Computed values

r2SCAN+D3(BJ) gives the tantalum selenide TaSe2 (R-3m) (-0.8% biaxial strain in the (0001) plane) an average volume per atom of 22.1 Å³ per atom. Measurements on unstrained TaSe2 (P63/mmc) find a volume of 21.75 Å³/atom (diffraction).
r2SCAN gives the lead mercury telluride Pb2HgTe3 (Immm) an average volume per atom of 32.7 Å³ per atom.
PET-OMat-S+D3(BJ) (machine-learned potential) gives C14H6Br2O2 (P-1) (at 2 GPa) an average volume per atom of 10.4 Å³ per atom. In the lab, C14H6Br2O2 (P-1) at ambient pressure shows a volume of 11.91 Å³/atom (100 K, diffraction).
PBEsol gives Sc5Ge3 (P63/mcm) an average volume per atom of 19.5 Å³ per atom.